With PBE, we obtain for monoclinic Nb2Se5 [#12] an average first-shell bond length around the Se site of 2.455 Å.
Calculations on BAlAsSb [Pmm2] with PET-OMat-S (machine-learned potential) yield a B_0 of 75 GPa.
With PBE, we obtain for monoclinic ordered Sc0.6In0.2Al0.2N [#8] a directional harmonic mean hole mass ⟨1/m_h*⟩⁻¹ of 0.609 m₀.
Calculations on tetragonal TiNbO4 [#119] (-1.2% (001) biaxial strain) with vdW-DF yield a theoretical E_g of 0.0 eV.
With r2SCAN, we obtain for 2H-gallium(III) arsenide (-0.75% uniaxial strain parallel to [11-20]) a softest optical mode frequency at q = 0 (negative if unstable) of 59.97 cm-1.
With PBEsol, we obtain for tetragonal ordered Ge2.5Sn0.5N4 [#82] (remark: doubtful) a directional harmonic mean hole mass ⟨1/m_h*⟩⁻¹ of 1.571 m₀.
Calculations on GeS [Pnma] (on the lattice of GeSe) with PBE yield a theoretical E_g of 1.4 eV. As measured, unstrained GeS (Pnma) has a band gap of 1.59 eV (single crystal, room-temperature absorption).
With MACE-MPA-0 (machine-learned potential), we obtain for tetragonal MnFeCo3Pd3 [#99] (-0.8% (001) biaxial strain) a cell volume per atom of 13 Å³/atom.
Calculations on tetragonal In2GaN3 [#119] with PBE+D3(BJ) yield a B_0 of 141 GPa.
With PBE+D3(BJ), we obtain for γ-gallium(II) selenide [#160] (-0.8% (0001) biaxial strain) a total energy per atom referenced to zero strain of 1.266 meV/atom and an average in-plane stress (tensile positive) of -0.913 GPa.
With SevenNet-l3i5 (machine-learned potential), we obtain for cubic boron arsenide [#216] a cell volume per atom of 14 Å³/atom. In experiments on BAs (F-43m), the volume is 13.63 Å³/atom (diffraction).
With PBE+D3(BJ), we obtain for monoclinic ordered ZnSiSe1.5Te1.5 [#8] a formation energy per atom of -0.1 eV/atom.
Calculations on KMnO2 [I-42d] with PBE yield a cell volume per atom of 15 Å³/atom.
Calculations on monoclinic ordered Ge0.5Si0.5O2 [#14] (-1% uniaxial strain parallel to [001]) with PBE yield an electron effective mass m* of 0.34 m₀.
Calculations on monoclinic Ag3In3SnSb [#6] (-2.4% (010) biaxial strain) with r2SCAN yield a density of electronic states g(E) within roughly 0.2 eV on either side of the Fermi level of 0.342 states/eV per atom, a total energy per atom referenced to zero strain of 3.878 meV/atom and an average in-plane stress (tensile positive) of -1.361 GPa.
With PBEsol, we obtain for a freestanding sheet of GaAsP2 (+1.5% uniaxial strain along the shortest lattice vector) (remark: doubtful) an ionization potential of 5.6 eV.
With PBE, we obtain for NbRu4MoC6 [P-6m2] (+4.5% uniaxial strain along [0001]) a density of electronic states g(E) within roughly 0.4 eV on either side of the Fermi level of 0.550 states/eV per atom.
With PET-OMat-S (machine-learned potential), we obtain for orthorhombic platinum silicide [#62] a cell volume per atom of 15 Å³/atom. Measurements on it find a volume of 14.79 Å³/atom (diffraction).
Calculations on tetragonal BAlAs2 [#115] with PBEsol yield a second-order elastic constant C33 of 188.9 GPa and a second-order elastic constant C44 of 72.40 GPa.
Calculations on bixbyite aluminium oxide [#206] with WC yield a theoretical smallest direct gap of 5.141 eV. Experiment gives Al2O3 (α, R-3c) a band gap of 8.8 eV (300 K).
Calculations on cubic MgCoCr4O8 [#216] with PBE+U yield a formation energy per atom of -2.4 eV/atom.
Calculations on BaSrZr2Se6 [P-6m2] (on the lattice of BaSrZr2S6) with PBE yield an average nearest-neighbor distance of 2.800 Å and an average Se-site bond length (2 nearest neighbors) of 2.645 Å.
With optB86b-vdW, we obtain for AgMg2GaSe4 [Pmn21] (+3.6% biaxial strain in the (010) plane, other dimensions held) an electron effective mass m* of 0.14 m₀.
With PBEsol, we obtain for monoclinic NaInW2O8 (sodium indium tungstate) [#13] (P2/c ordering, 100% unlike pairs) a theoretical E_g of 3.1 eV.
Calculations on rhombohedral ordered In0.5Ga0.5P0.5Sb0.5 [#160] (-0.75% (0001) biaxial strain) with MACE-MPA-0 (machine-learned potential) yield a softest optical mode frequency at q = 0 (negative if unstable) of 47.23 cm-1.
With PBEsol, we obtain for cubic ZrRh [#221] a density of electronic states g(E) within roughly 0.2 eV on either side of the Fermi level of 0.909 states/eV per atom and a ⟨v_F⟩ of 5.576 10⁵ m/s.
Calculations on L12 scandium trialuminide (fixed ScGa3 cell) with r2SCAN yield a density of electronic states g(E) within roughly 0.2 eV on either side of the Fermi level of 0.285 states/eV per atom.
Calculations on monoclinic As2Se3 (arsenic(III) selenide) [#12] (+3% (100) biaxial strain) with LDA yield a total energy per atom referenced to zero strain of 12.96 meV/atom and an average in-plane stress (tensile positive) of 2.954 GPa.
With PBEsol, we obtain for hexagonal Ga2AlN3 [#186] (-3% (10-10) biaxial strain) a cell volume per atom of 11 Å³/atom.
Calculations on trigonal MoCrC2 [#164] with MACE-MPA-0 (machine-learned potential) yield a cell volume per atom of 9 Å³/atom.
Calculations on tetragonal Tl2201 (+2.25% biaxial strain parallel to (100), zero out-of-plane strain) with PBE yield a density of electronic states g(E) within roughly 0.4 eV on either side of the Fermi level of 0.112 states/eV per atom, a spin polarisation of the electronic states near the Fermi level of -6.58 %, a maximum local spin moment of 0.112 μ_B and a total energy per atom referenced to zero strain of 6.507 meV/atom.
Calculations on cubic spinel CuRh2O4 (uniaxially strained by +1.5% along [110], zero transverse strain) with PBEsol yield an average nearest-neighbor distance of 2.020 Å, a smallest first-neighbour distance of rhodium of 2.036 Å and a d_max from Rh to its first coordination shell of 2.038 Å.